First-principles data

| Crystal | Space group | Case | Method | Remark | CBM depth below vacuum [eV] | observed |
|---|---|---|---|---|---|---|
| W2SeTe3 | C2/m | sheet, 1 layer | DFT (PBEsol) | doubtful | 3.47 | - |
| scandium aluminum nitride Sc2AlN3 | #139 | (110) facet, 6.6 Å thick film | DFT-LDA | - | 3.24 | - |
| cadmium mercury zinc selenide CdHgZnSe3 | #156 | (11-20) facet, 6.4 Å thick film | DFT (PBE) | - | 4.35 | - |
| elemental silicon-XII(10-10) surface | - | d_slab = 8.9 Å, hydrogen termination | HSE06 hybrid DFT | - | 3.64 | - |
| GaBNSb(11-20) surface | #156 | 3.4 Å thick film | DFT (PBE) | - | 3.04 | - |
| scheelite-type zirconium orthosilicate(001) surface | - | 8.0 Å thick film | DFT-LDA | - | 3.79 | - |
| zinc-blende GaSb | F-43m | (110) surface, 10.8 Å film | DFT-LDA | - | 4.29 | electron affinity = 4.06 eV (single crystal, (110) face, photoelectric threshold minus gap) |
| monoclinic gallia(100) surface | - | 18.2 Å thick film | PBE0@PBE | - | 4.38 | electron affinity = 4 eV (single crystal, (100) face, photoemission spectroscopy) |
| lead(II) selenide | - | (110)-oriented slab, thickness ≈ 13 Å | HSE06@PBE | - | 3.68 | - |
| Ca4P2O(100) surface | #139 | 9.0 Å thick film | PBE+D3(BJ) | - | 1.96 | - |
| HgGeBr3Cl3 | - | 2D slab | DFT-LDA | doubtful | 5.36 | - |
| ordered GeS0.5Se0.5 | - | neutral S on the Se site (S_Se) in a sheet, 36-atom supercell | HSE06 hybrid DFT | - | 3.03 | - |
| W2SSe3 | P2/m | sheet, 1 layer | PBE+D3(BJ) | doubtful | 3.37 | - |
| AlBN2 | P3m1 | (11-20) surface, 10.0 Å film | r2SCAN meta-GGA | - | 2.17 | - |
| ordered In0.5Ga0.5As0.5P0.5(010) surface | #26 | 14.3 Å thick film | HSE06@PBE | - | 3.89 | - |
| yttrium scandium nitride YSc2N3 | #71 | (010) facet, 7.0 Å thick film | DFT (PBEsol) | - | 3.28 | - |
| sphalerite-type cadmium(II) selenide(110) surface | - | 6.6 Å thick film | HSEsol | - | 4.01 | CdSe (P63mc): electron affinity = 4.95 eV (approximate value) |
| ordered AlP0.5As0.25Sb0.25(11-20) surface | #160 | 10.1 Å thick film | r2SCAN meta-GGA | - | 4.46 | - |
| Sn2GeSTe2(11-20) surface | #156 | 6.3 Å thick film | DFT (PBEsol) | - | 4.18 | - |
| ordered W0.5Mo0.5S2 | - | neutral S on the Mo site (S_Mo) in a sheet, 36-atom supercell | DFT (PBE) | - | 4.99 | - |
| ordered In0.5Ga0.5Sb0.5As0.5(11-20) surface | #160 | 10.8 Å thick film | DFT-LDA | - | 4.40 | - |
| ordered Ga0.5Al0.5P(11-20) surface | #156 | 11.7 Å thick film | r2SCAN+D4 | - | 3.95 | - |
| sodium bismuth oxide NaBiO2 | #11 | (001) facet, 6.5 Å thick film | r2SCAN meta-GGA | doubtful: the cells may differ in a second way, such as a distortion that only some of them made, so their differences needn't come from the stated change | 1.81 | - |
| skippenite (Bi2Se2Te) | #166 | 2D slab, 3-layer | DFT-LDA | - | 5.08 | - |
| rock-salt CsCl | Fm-3m | (001) surface, 3.4 Å film | DFT (PBEsol) | - | 1.16 | - |
| ordered Mg0.5Hg0.5S(11-20) surface | #160 | 6.1 Å thick film | HSE06@PBE | - | 3.66 | - |
| ordered MoTe0.5S1.5 | - | 2D slab | RPBE | - | 3.71 | - |
| CdGeBr2Cl4 | - | 2D slab | HSEsol | - | 4.83 | - |
| MgBrI | P3m1 | sheet, 3 layers | HSE06@PBE | doubtful | 2.54 | - |
| PtPBr | P3m1 | sheet, 2 layers | DFT-LDA | doubtful | 4.71 | - |
| r-BN | R3m | sheet, 2 layers | vdW-DF2 | doubtful | 1.48 | BN (cubic, F-43m): electron affinity = -0.3 eV |
| PbBr2 | - | sheet | r2SCAN meta-GGA | - | 4.19 | - |